Simulation summary

AM05 predicts that a (001)-oriented surface of karrooite (MgTi2O5) (t_film = 15.2 Å) has a calculated E_g (direct) of 2.622 eV. Experiment gives bulk MgTi2O5 (Cmcm) a band gap of 3.6 eV (298 K).

PBE predicts that Br1 Cl1 Cs1 Tl1 (P4mm, tetragonal) has a calculated E_g (direct) of 2.944 eV.

PBE0@PBE gives the (0001) surface of α-Ga2O3 (R-3c) (6.7 Å film) a calculated E_g (direct) of 5.747 eV. When bulk Ga2O3 (α (corundum), R-3c) is measured, the smallest direct gap is 5.3 eV.

HSE06 gives a 2D sheet of Bi3 Sb1 Se3 Te3 (Cm, monoclinic) (thickness of 2 layers) a calculated E_g (direct) of 0.897 eV.

r2SCAN gives a 2D sheet of Pt1 Se6 Sn1 Ti1 (Cm, monoclinic) (thickness of 2 layers) a calculated E_g (direct) of 0.758 eV.

PBE predicts that an ordered Ga0.2Al0.8P0.2As0.8(11-20) slab (R3m, rhombohedral) (t_film = 4.0 Å) has a calculated E_g (direct) of 2.038 eV.

PBEsol gives a 2D sheet of ordered TlCl0.5I0.5 (Amm2, orthorhombic) (thickness of 3 layers) a calculated E_g (direct) of 1.367 eV.

PBE predicts that the (100) surface of BaSrZr2O6 (I-42m) (8.8 Å film) has a calculated E_g (direct) of 3.720 eV.

HSE06@PBE gives a Bi1 F6 Na1(001) slab (Fm-3m, cubic) (t_film = 4.3 Å) a calculated E_g (direct) of 5.593 eV.

LDA predicts that a (001) thin film of Fe1 S2 (film thickness ~8 Å) has a calculated E_g (direct) of 0.507 eV.

HSE06@PBE predicts that a cotunnite-type SrH2(001) slab (Pnma, orthorhombic) (t_film = 10.8 Å) has a calculated E_g (direct) of 4.026 eV.

LDA predicts that a CsCl-type KCl(110) slab (t_film = 7.9 Å) has a calculated E_g (direct) of 4.056 eV. Experiment gives bulk KCl (Fm-3m) a band gap of 8.4 eV (direct).

HSE06@PBE gives a (001)-oriented surface of moganite (SiO2) (C2/c, monoclinic) (t_film = 3.4 Å) a calculated E_g (direct) of 6.875 eV. Experiment gives bulk SiO2 (P42/mnm) an optical gap of 8.75 eV (single crystal, 290 K, optical absorption threshold).

HSEsol predicts that an ordered In0.2Ga0.8As(100) slab (Imm2, orthorhombic) (t_film = 4.1 Å) has a calculated E_g (direct) of 2.238 eV. Experiment gives In0.2Ga0.8As (alloy, F-43m) a band gap of 1.13 eV (film, 300 K, direct; epitaxial single crystal on (100) GaAs, n = 1e17-1e18 cm-3, electroreflectance).

PBE+D3(BJ) predicts that an As3 Ga1 In2(11-20) slab (P3m1, trigonal) (t_film = 4.2 Å) has a calculated E_g (direct) of 1.780 eV.

HSE06+D3(BJ) predicts that the (11-20) surface of HgCd2S2Se (P3m1) (6.3 Å film) has a calculated E_g (direct) of 2.271 eV.

PBE predicts that the (11-20) surface of A-type Y2O3 (P-3m1) (5.5 Å film) has a calculated E_g (direct) of 2.251 eV. In experiments on bulk Y2O3 (Ia-3), the band gap is 5.7 eV.

HSE06 predicts that a B1 Ge1 Li1 O4(100) slab (I-4, tetragonal) (t_film = 4.5 Å) has a calculated E_g (direct) of 3.978 eV.

r2SCAN gives a 2D sheet of ordered W0.5Mo0.5Se1.5Te0.5 (C2/m, monoclinic) (layer number N = 1) a calculated E_g (direct) of 1.459 eV.

HSE06@PBE gives a 2D sheet of Ag1 Al1 Cl4 (C2/m, monoclinic) (layer number N = 1) a calculated E_g (direct) of 4.937 eV.

HSE06@PBE gives the (11-20) surface of GaAl2P3 (P3m1) (9.7 Å film) a calculated E_g (direct) of 1.888 eV.

PBE predicts that a Ge-I(111) slab (hydrogen-terminated film, 16.6 Å thick) has a calculated E_g (direct) of 0.187 eV.

PBE0@PBE gives a 2D sheet of ordered In0.5Ga0.5Se (R3m, rhombohedral) (thickness of 4 layers) a calculated E_g (direct) of 1.718 eV.

HSE06 gives a S1 Se2 Sn3(10-10) slab (P-3m1, trigonal) (t_film = 14.4 Å) (remark: doubtful: the step to a band edge, which was taken from another method's bands, may not hold here) a calculated E_g (direct) of 0.598 eV.